Experimentally, WSrO4 (I41/a) has a formation enthalpy of -1639 kJ/mol, or -2.832 eV/atom (298 K, Barin's thermochemical tables). At the rSCAN level, WSrO4 (No. 141) (remark: doubtful: it includes the strain energy of another functional's geometry) shows a formation energy of -2.84 eV per atom.
At the HSE06 hybrid DFT level, As substituting for Sn in GeSi2C2Sn (P63mc) (1 in 8) shows a density of states within about 0.4 eV of the Fermi level of 0.123 states/eV per atom.
According to HSE06 hybrid DFT, BeZnTe2 (P3m1) has a theoretical smallest direct gap of 2.748 eV and a hole mass (harmonic mean over directions) of 0.325 m_e.
At the EV93 level, a (101)-oriented surface of Ga4CuAg (No. 123) (thickness t = 10.2 Å) shows a theoretical band gap of 0.00 eV.
At the vdW-DF2 level, Ca3PBrCl2 (No. 123) shows a volume of 28.5 Å³ per atom.
At the PET-MAD-S 1.6 (machine-learned potential) level, Ga4Ir2Sc (No. 166) shows a bulk modulus of 132 GPa.
At the SG4 level, La2Ag2Sn3 (P21/m) shows a density of states within about 0.4 eV of the Fermi level of 0.340 states/eV per atom.
At the r2SCAN meta-GGA level, a (110)-oriented surface of Ni2PdPtFe6 (No. 99) (thickness t = 5.6 Å) shows a mean distance to the nearest neighbour of 2.466 Å, a distance between the film's outermost nuclei of 3.985 Å and a shortest distance between two atoms of 2.359 Å.